r2SCAN meta-GGA run on KHg₂InS₄ (I222, no. 23) finished: mean atomic volume = 28 Å^3/atom
DFT (PBEsol) run on Pt₅AlSi (P4/mmm, no. 123) finished: mean atomic volume = 15 Å^3/atom
r2SCAN meta-GGA run on LiBaAgSiO₄ (I4̄, no. 82) finished: mean atomic volume = 13 Å^3/atom
r²SCAN+rVV10 run on Cd₂ZnTe₃ (Cc, no. 9) finished: mean atomic volume = 32 Å^3/atom
r2SCAN meta-GGA run on Mg₅Tl₂In₁₂Si₅As₄P₂₀ (I4̄2m, no. 121) finished: mean atomic volume = 24 Å^3/atom
r2SCAN meta-GGA run on Al₈C₃N₄ (R3̄m, no. 166) finished: mean atomic volume = 11 Å^3/atom [experiment: volume 10.93 Å³/atom (diffraction)]
r²SCAN+rVV10 run on CO2 (R-3m) finished: mean atomic volume = 14 Å^3/atom [experiment: CO2 (Pa-3): volume 14.82 Å³/atom (150 K, diffraction)]
r2SCAN meta-GGA run on YBi₃O₆ (P2₁, no. 4) finished: mean atomic volume = 17 Å^3/atom
r2SCAN meta-GGA run on RbGaPo₂ (I4/mcm, no. 140) finished: mean atomic volume = 37 Å^3/atom
r2SCAN meta-GGA run on Ni₄In₂RhRuO₁₂ (R3, no. 146) finished: mean atomic volume = 10 Å^3/atom
r2SCAN meta-GGA run on Nb2Sn2C (P63/mmc) finished: mean atomic volume = 18 Å^3/atom
r2SCAN meta-GGA run on ScIn2O2 (R-3m) finished: mean atomic volume = 17 Å^3/atom
r²SCAN+rVV10 run on guanajuatite (Bi₂Se₃) finished: mean atomic volume = 30 Å^3/atom [experiment: volume 28.11 Å³/atom (diffraction)]
r2SCAN meta-GGA run on ThMgSbN (P63mc) finished: mean atomic volume = 23 Å^3/atom
r2SCAN meta-GGA run on Y2ScPd3 (Cmcm) finished: mean atomic volume = 21 Å^3/atom
r2SCAN meta-GGA run on MgSc₂O₄ (Fd3̄m, no. 227) finished: mean atomic volume = 12 Å^3/atom
HSE06+D3 run on Sn₃WTe₃Se₂ (Pc, no. 7) finished: mean atomic volume = 26 Å^3/atom
r²SCAN+U run on CaMnO₂ (R3̄m, no. 166) finished: mean atomic volume = 12 Å^3/atom
r2SCAN meta-GGA run on SiSe (Pnma, no. 62), non-spin-polarized finished: mean atomic volume = 23 Å^3/atom
r2SCAN meta-GGA run on Zr₆Ge₂Si₉P (Cmcm, no. 63) finished: mean atomic volume = 17 Å^3/atom
r2SCAN meta-GGA run on La₆RuGa₂ (P6̄2m, no. 189) finished: mean atomic volume = 29 Å^3/atom
r2SCAN meta-GGA run on KLaCo4Ge2As2 (P4/mmm) finished: mean atomic volume = 19 Å^3/atom
r2SCAN meta-GGA run on Ni3IrO8 (P2/m) finished: mean atomic volume = 9 Å^3/atom
r2SCAN meta-GGA run on Au₅Zn (C2/m, no. 12) finished: mean atomic volume = 17 Å^3/atom
r2SCAN meta-GGA run on HfRh (Pmma, no. 51) finished: mean atomic volume = 17 Å^3/atom [experiment: HfRh (Pm-3m): volume 16.80 Å³/atom (diffraction)]
r2SCAN meta-GGA run on BaZnOS (Cmcm, no. 63) finished: mean atomic volume = 20 Å^3/atom [experiment: volume 19.47 Å³/atom (240 K, diffraction)]
HSEsol run on Mg₈Zn₈Sn₇Ge₉AsN₃₁ (P1, no. 1) finished: mean atomic volume = 12 Å^3/atom
r2SCAN meta-GGA run on ZrNiSb (Pnma) finished: mean atomic volume = 18 Å^3/atom
r2SCAN meta-GGA run on Li₄CaMo₃O₁₂ (I4̄2d, no. 122) finished: mean atomic volume = 12 Å^3/atom
r²SCAN+rVV10 run on Ba₄₀RuBi₁₆O₁₅ (I4mm, no. 107) finished: mean atomic volume = 34 Å^3/atom
r²SCAN+U run on TaMoO₅ (C2/c, no. 15) finished: mean atomic volume = 12 Å^3/atom
HSE06 hybrid DFT run on ZrRu₆AlC₂ (Fm3̄m, no. 225) finished: mean atomic volume = 13 Å^3/atom